## Ac5AsP4 (P63/mmc)
r²SCAN+rVV10 results
volume: 31.6 Å³ per atom

## Ba6Mg11F34 (P-1)
DFT (r2SCAN) results
volume: 13.2 Å³ per atom
lab value: volume 13.25 Å³/atom (diffraction)

## Ba₄Sb₂O (Pcca, orthorhombic), elements: metals
DFT (r2SCAN) results
remark: another defect is cheaper
energy of the cheapest swap of two unlike atoms: 2.25 eV

## Na₂GaAlO₄ (I4̄, tetragonal)
derived from HSE06, and from the study of self-trapping (r²SCAN, with the carrier's self-interaction removed), with any spin-orbit correction results
calculated band gap, with any spin-orbit shift, less the depth of the self-trapped hole's level: 3.22 eV

## Nd₂O₃ (Ia3̄, cubic), (111) slab
DFT (r2SCAN) results
adsorption energy of whole CH4 in r2SCAN: -0.21 eV

## Zr₄NbC₅ (I4/m, tetragonal)
DFT (r2SCAN) results
bulk modulus: 247 GPa

## Mg₃Ag₈Be (Amm2, orthorhombic)
DFT (PBEsol) results
density: 7.95 g/cm³
states at Fermi level: 0.30 per eV per atom

## ScRhZrRuTe₂ (R3m, rhombohedral)
DFT (r2SCAN) results
formation energy: -1.00 eV per atom